Simulation summary

Crystal & Symmetry & Theory & Calculated electronic band gap [eV] & lab value \\
\hline
Ca2 Cd1 P2 & #36 & DD-r²SCANH with spin-orbit coupling & 2.24 & optical gap = 1.98 eV (at an unstated temperature, by optical measurements) \\
Mg3 Te4 Zn1 & #121 & r²SCAN+rVV10 & 2.68 & - \\
Ba7 O19 W4 & #12 & r²SCANh & 4.09 & - \\
K3 Nb4 O12 Sr1 & #229 & DFT-r2SCAN & 0.00 & - \\
Cu2 S3 Se1 Si1 Zn1 & #1 & an optimally tuned hybrid with spin-orbit coupling & 2.93 & - \\
As1 Mg1 P1 Si1 & #24 & r²SCANh & 2.01 & - \\
AgAlSnSe4 & I-4 & DFT-HSE06 & 2.10 & AgAlSnSe4 (tetragonal): band gap = 1.85 eV \\
copper germanium sulphide (Cu$_{2}$GeS$_{3}$) & #36 & DFT-HSE06 & 1.65 & Cu2GeS3 (Cc): band gap = 1.59 eV (exciton photoluminescence) \\
strontium bismuth tantalum oxide (SrBi$_{2}$Ta$_{2}$O$_{9}$) & #139 & DFT-HSE06 & 3.59 & SrBi2Ta2O9 (Cmc21): band gap = 3.94 eV (photoconductivity) \\
Li1 N1 & #71 & MS2 & 0.00 & - \\
S2 Te1 Zn3 & #9 & DFT-HSE06 & 2.50 & - \\
Cu1 Pd7 & #225 & DFT-r2SCAN & 0.00 & - \\